## Tc3Ge2As (space group P212121)
r2SCAN+rVV10 results
average volume per atom: 14.5 Å^3/atom

## VMo9As8 (space group P4/m, No. 83)
GGA-PBEsol results
net magnetization: 0.00 μ_B/atom

## GaAlSb2 (space group I-42d, No. 122), H_i
the study of a defect (r2SCAN+rVV10, against HSE06's band edges) results
defect formation energy at mid-gap under the most favorable growth conditions: 1.57 eV

## (001) Eu3GaO surface (space group P4/mbm, No. 127)
r²SCAN results
E_surf: 0.69 J/m^2

## Ba8Zr3TiSe4S12 (space group Cmmm, No. 65)
vdW-DF3-opt2 results
average volume per atom: 27.4 Å^3/atom

## Nb10O23 (space group C2/m)
r²SCAN results
incompressibility: 171 GPa

## Li2BeGeTe4 (space group I-4, No. 82)
r2SCAN+rVV10 results
formation enthalpy: -0.57 eV per atom

## ZnGa3As3Te (space group R3m), (11-20) surface, against: TiO2
HSE06, as a correction to r2SCAN+rVV10 results
HSE06 ionisation potential (IP): 5.31 eV
EA (HSE06): 4.16 eV

## Th3Ni3Sb4 (space group I-43d)
r2SCANh results
calculated band gap: 1.22 eV

## TlAg14In7Ga6O28 (space group P-3, No. 147)
r2SCANh results
average volume per atom: 13.5 Å^3/atom

## chalcopyrite magnesium silicon arsenide (space group I-42d, No. 122)
derived from HSE06, and from the study of doping limits (r2SCAN, against HSE06's band edges) results
energy span from the hole-doping limit to the electron-doping limit: 1.70 eV

## NaCdAlP2 (space group P2/m), neutral Cd vacancy
r²SCAN results
M_tot(with vacancy) − M_tot(pristine): 0.00 μ_B

## magnesium aluminium oxide (space group Pnma, No. 62)
r²SCAN results
incompressibility: 155 GPa
measured: bulk modulus 213 GPa (calcium ferrite type, equation-of-state fit, K' fixed to 4)

## Li3Ti3Mo4Si4N16 (space group P3m1)
r²SCAN results
formation enthalpy: -1.14 eV per atom

## SiOS3 (space group P3_1, No. 144)
r2SCAN+rVV10 results
formation enthalpy: -1.02 eV per atom

## Sc4Ru7As6 (space group Im-3m, No. 229)
r²SCAN results
ρ_calc: 8.36 g cm⁻³
energy above the convex hull of competing phases: -31 meV atom⁻¹
crystal binding energy relative to isolated atoms: 5.41 eV per atom
D(EF): 0.55 per eV per atom

## GdNi3 (space group R-3m, No. 166)
r²SCAN results
site magnetic moment (max.): 7.14 μ_B
spontaneous magnetization: 1.34 T
absolute value of the spin polarization at EF: 37 %
measured: saturation moment per atom 1.637 μB

## Ba6Mo5BO23 (space group P-1, No. 2), no spin
r2SCAN+U results
average volume per atom: 17.2 Å^3/atom

## HfSi5N8 (space group C2/m, No. 12)
r²SCAN results
average volume per atom: 11.1 Å^3/atom

## RuPt2Sb2As2Te2 (space group Pbca)
r2SCAN+rVV10 results
net magnetization: 0.00 μ_B/atom

## Sc2GaSi2 (space group P4/mbm, No. 127)
r²SCAN results
ρ_calc: 4.14 g cm⁻³
energy above the convex hull of competing phases: 34 meV atom⁻¹
crystal binding energy relative to isolated atoms: 4.73 eV per atom
D(EF): 0.29 per eV per atom

## Ag3VS4 (space group I-42m, No. 121)
r2SCAN+rVV10 results
ρ_calc: 4.79 g cm⁻³
energy above the convex hull of competing phases: 12 meV atom⁻¹
crystal binding energy relative to isolated atoms: 3.80 eV per atom

## GaAl2P3 (space group Cc, No. 9)
HSE results
calculated minimum direct energy gap: 2.63 eV

## Zr6Pd16Si7 (space group Fm-3m), (210) surface
r²SCAN results
E_surf: 1.91 J/m^2

## RbAl9Ti2O18 (space group P-3m1, No. 164)
r²SCAN results
ρ_calc: 3.28 g cm⁻³
energy above the convex hull of competing phases: 90 meV atom⁻¹
crystal binding energy relative to isolated atoms: 6.29 eV per atom

## Mg8Be8PbSn15P32 (space group P1, No. 1)
r2SCANh results
net magnetization: 0.00 μ_B/atom

## Fe2TiSi (space group Fm-3m, No. 225)
r2SCAN+rVV10 results
incompressibility: 256 GPa

## Ti5Au4C4 (space group R-3m, No. 166)
r²SCAN results
average volume per atom: 13.1 Å^3/atom

## Na2Y2Hg3 (space group P4/mmm, No. 123)
r2SCAN+rVV10 results
incompressibility: 23 GPa

## Lu8O11 (space group P1, No. 1)
r²SCAN results
incompressibility: 148 GPa

## MgCuGe (space group P4/nmm, No. 129)
r²SCAN results
formation enthalpy: -0.19 eV per atom

## OsW4Te11O48 (space group P-1, No. 2)
r2SCANh results
remark: the magnetic order is undecided
net magnetization: 0.03 μ_B/atom